| compound | symmetry | functional | volume per atom [Å3/atom] | experiment |
|---|---|---|---|---|
| NbInS2 | P-6m2 | DFT-r2SCAN | 20.9 | - |
| Th3Si4 | Immm | DFT-r2SCAN | 22.6 | - |
| MnCo2 | P-3m1 | DFT-r2SCAN | 11.8 | - |
| orthorhombic perovskite ZrCaO3 | - | DFT-r2SCAN | 12.9 | volume 12.87 Å³/atom (diffraction) |